Calculated properties

PET-MAD-S 1.6 (machine-learned potential) run on Lu6ZnSnC2 in P4/mmm finished: C44 = 64.92 GPa
PBE run on PbCaFeNbO6 in F-43m (remark: doubtful) finished: density of states within about 0.2 eV of the Fermi energy = 0.532 states/eV per atom, spin polarization near E_F = -35.31 %, maximum spin magnetic moment on a single atom = 2.320 μ_B
PBE run on Zr2GeSiO8 in I-4 finished: mean atomic volume = 10 Å^3/atom
PBE+D3(BJ) run on Hf2S3Se in P3m1, on the lattice of Mo2S3Se finished: theoretical bandgap = 0.0 eV
PET-OMat-S (machine-learned potential) run on TiWO2 in P-6 finished: lowest optical-branch frequency at the BZ center (negative for an imaginary mode) = -154.2 cm^-1
r²SCAN run on EuAl2Si2 in P-3m1, +1% uniaxial strain parallel to [0001] finished: net magnetic moment μ = 1.4 μB per atom; vs experimental value: unstrained EuAl2Si2 (P-3m1): saturation moment per atom = 1.4 μB (single crystal, in a saturating field, 2 K, SQUID magnetisation)
vdW-DF2 run on W4GaS8 in F-43m, +1.5% biaxial strain in (001), no Poisson relaxation (remark: doubtful: the average over energy may be far from the value at the Fermi level itself, and can even change the other way) finished: density of states within about 0.4 eV of the Fermi energy = 0.381 states/eV per atom
HSE06@PBE run on Rb6ClBr5 in C2/m, biaxially strained by -1% in the (100) plane finished: theoretical bandgap = 5.3 eV
r²SCAN run on RuCo5 in P2/m finished: density of states within about 0.2 eV of the Fermi energy = 0.729 states/eV per atom, spin polarization near E_F = -40.98 %, maximum spin magnetic moment on a single atom = 1.966 μ_B
PBE run on WTiO4 in P21/c, +2% uniaxial strain parallel to [100] finished: theoretical bandgap = 0.0 eV
PBE run on BiGaO3 in I4/mcm finished: conduction-band effective mass = 0.26 m0
MACE-MPA-0 (machine-learned potential) run on NiAg2Hg in C2/m finished: formation energy per atom = 0.2 eV per atom
PBE run on La2TiFeO6 in P4/mmm finished: density of states within about 0.2 eV of the Fermi energy = 0.331 states/eV per atom, spin polarization near E_F = -38.70 %, maximum spin magnetic moment on a single atom = 2.779 μ_B
vdW-DF-C09 run on tetragonal perovskite SrZrO3 finished: formation energy per atom = -3.6 eV per atom; vs experimental value: SrZrO3 (Pnma): formation enthalpy = -1767.3 kJ/mol (298 K)
PBEsol run on La2YTaO7 in Cmmm, at 2.5 GPa finished: theoretical bandgap = 3.1 eV
PBE+D3(BJ) run on TaSnS2Se2 in P3m1 finished: density ρ = 6.733 g/cm³, mean nearest-neighbour (NN) spacing = 2.584 angstrom, unit-cell parameter a = 3.498 angstrom, lattice parameter c = 12.14 angstrom, Sn-site bond length averaged over the 6 nearest neighbours = 2.651 angstrom
r²SCAN run on VNb2CN2 in P-3m1 finished: net magnetic moment μ = 0.3 μB per atom
SevenNet-0 (machine-learned potential) run on ordered Ga0.8Al0.2As in Imm2 finished: isotropic shear modulus μ (Hill approximation) = 27.75 GPa, Hill-averaged Young's modulus = 72.12 GPa
PBEsol run on Al2InGaO6 in P-6m2 (remark: doubtful) finished: directional harmonic mean hole mass ⟨1/m_h*⟩⁻¹ = 1.831 m0
r²SCAN run on tetragonal BaTiO3 in P4mm finished: mean atomic volume = 13 Å^3/atom; vs experimental value: volume = 12.86 Å³/atom (diffraction)
HSE06@PBE run on W2Mo2SeTe7 in Pm, -1% uniaxial strain along [010] finished: theoretical lowest direct band-gap energy E_dir = 1.289 eV
PBE run on ordered Pd2Si0.5Ge0.5 in P-6m2, at 3 GPa finished: density of states within about 0.2 eV of the Fermi energy = 0.468 states/eV per atom
PBE0@PBE run on WSSe, sheet, +2% uniaxial strain in its plane, at right angles to a shortest lattice vector finished: theoretical lowest direct band-gap energy E_dir = 2.797 eV
EDIP (force field) run on zinc-blende SiC, biaxially strained by -3% in the (111) plane finished: mean atomic volume = 10 Å^3/atom; vs experimental value: unstrained SiC (F-43m): volume = 10.35 Å³/atom (diffraction)